Simulation summary

B1WC run on ZrFe2Si (Fm-3m) finished: calculated largest energy gap near the Fermi level = 1.762 eV, calculated highest occupied to lowest unoccupied eigenvalue gap = 1.762 eV
HSE06 run on CdZn3S4 (R3m), neutral S vacancy (site 1 of 4), 32-atom cell finished: calculated largest energy gap near the Fermi level = 2.346 eV, calculated highest occupied to lowest unoccupied eigenvalue gap = 2.346 eV [experiment: Cd0.25Zn0.75S (alloy, P63mc): band gap = 3.2 eV (film, optical absorption)]
HSE06 run on HP3-SiS2 finished: calculated largest energy gap near the Fermi level = 4.200 eV, calculated highest occupied to lowest unoccupied eigenvalue gap = 4.200 eV
mBJ run on AlB2As3 (I-4m2, #119), lead substitutional on aluminum (Pb_Al), 1 in 9 finished: calculated largest energy gap near the Fermi level = 0.632 eV, calculated highest occupied to lowest unoccupied eigenvalue gap = 0.000 eV
HSE06 run on KCr5S8 (potassium chromium sulfide) (C2/m, #12), neutral missing sulfur atom (v_S) (site 2 of 4), 28-atom cell (remark: not the ground state; doubtful) finished: calculated largest energy gap near the Fermi level = 0.515 eV
DD-r2SCANH run on KPbP (potassium lead phosphide) (P6_3mc, #186), neutral potassium-on-lead antisite defect (K_Pb), 24-atom cell (remark: doubtful: a hybrid seldom loses a moment, so this one has probably kept a false state from its start) finished: calculated largest energy gap near the Fermi level = 0.788 eV, calculated highest occupied to lowest unoccupied eigenvalue gap = 0.000 eV, net magnetic moment of the simulation cell (spin only) = 0.000 μB, highest spin moment of any atom = 0.000 μB
evGW@r2SCAN run on In2AlP2As (Cm), neutral O interstitial, 36-atom cell finished: calculated largest energy gap near the Fermi level = 1.802 eV, calculated highest occupied to lowest unoccupied eigenvalue gap = 1.802 eV
PBEsol run on Cd2MgS2Se (Cm, #8), neutral interstitial magnesium (Mg_i), 36-atom cell finished: calculated largest energy gap near the Fermi level = 0.825 eV, calculated highest occupied to lowest unoccupied eigenvalue gap = 0.053 eV